First-principles data

Crystal; Space group; Functional; Remark; Calculated fundamental gap including spin–orbit effects [eV]; experimental value
CsFeUSe3; Cmcm; r²SCAN+rVV10; -; 0.00; -
Ti9Ta4Al11; Cmmm; r²SCAN; -; 0.00; -
Sc2TaAl9; P4/mmm; r²SCAN; -; 0.00; -
Ca2Pd2Bi3; C2/m; r²SCAN+rVV10; -; 0.00; -
SrPdBi; Pnma; r²SCAN+rVV10; -; 0.00; -
La4RhPt; P21/m; r²SCAN; -; 0.00; -
BaCa3Pt; Pm-3m; r²SCAN; -; 0.00; -
ScZrTe3; C2/m; HSE; -; 0.00; -
ordered YTe0.5S0.5; R3m; HSE; -; 0.00; -
Zr5Pt; Cmmm; r²SCAN; -; 0.00; -
ScCu6Au6; Immm; r²SCAN; -; 0.00; -
ErPa4O10; I4/m; r²SCAN; 4f levels left out; 0.00; -
SrPdZn2Sn; Imm2; r²SCAN; -; 0.00; -
PdPt9Zn2; P4/mmm; r²SCAN; -; 0.00; -
ThPS; P4/nmm; HSE; -; 0.00; band gap = 0 eV (metallic, no gap)
Sc2PtCuGa4; Amm2; r²SCAN; -; 0.00; -
MgNiAu2; P4/mmm; r²SCAN; -; 0.00; -
CaPtAg; Imma; r²SCAN; -; 0.00; -
LiSn2SbTe4; P2/m; HSE; -; 0.00; -
CuSI; C2/m; HSE; -; 0.00; -
PtZn8Ga2; C2/m; r²SCAN; -; 0.00; -
In3Sn2Bi; P21/m; HSE; -; 0.00; -
MnPdAuIn; F-43m; r²SCAN; -; 0.00; -
YZrPt; Pnma; r²SCAN; -; 0.00; -